Simulation summary

| Crystal | Symmetry | Case | Functional | Remark | V/N [Å3/atom] | experiment |
|---|---|---|---|---|---|---|
| Na2AuCoO4 | Cm | -0.75% biaxial strain in the (100) plane | DFT-PBEsol | doubtful: it relaxed to a cell whose proportions differ from the given one's by over 8% | 13.8 | - |
| trigonal InBNP | P3m1, No. 156 | at p = 10 GPa | LAK | - | 13.4 | - |
| zinc-blende ZnSe | F-43m | +3% uniaxial strain along [001] | PET-OMat-S (machine-learned potential) | - | 23.8 | unstrained ZnSe (F-43m): volume 22.76 Å³/atom (diffraction) |
| tetragonal CdGa2SnAs4 | I-42m, No. 121 | - | DFT-r2SCAN | - | 25.4 | - |
| rhombohedral VMo2CrO6 | R3, No. 146 | - | DFT-HSE06 | - | 9.6 | - |
| monoclinic ordered PbCdS1.5Te0.5 | Cm, No. 8 | +0.8% uniaxial strain parallel to [010] | PET-MAD-S 1.6 (machine-learned potential) | - | 26.1 | - |
| tetragonal BaCu2Se2 | I41/amd, No. 141 | - | DFT (LDA) | - | 25.9 | BaCu2Se2 (Pnma): volume 21.75 Å³/atom (diffraction) |
| trigonal SrMgCu2Ag2 | P-3m1, No. 164 | - | DFT-r2SCAN | - | 20.6 | - |
| trigonal Hf2Zr2O | P-3m1, No. 164 | - | DFT-HSE06 | - | 18.8 | - |
| rhombohedral Li3Ba2SrP3 | R32, No. 155 | - | DFT-r2SCAN | - | 24.5 | - |
| monoclinic ordered SrTa0.5Nb0.5F7 | Pm, No. 6 | - | DFT-r2SCAN | - | 13.1 | - |
| monoclinic ScBiSb2Se2Te4 | Pm, No. 6 | (010) in-plane biaxial strain of +1% | vdW-DF-C09 | - | 30.2 | - |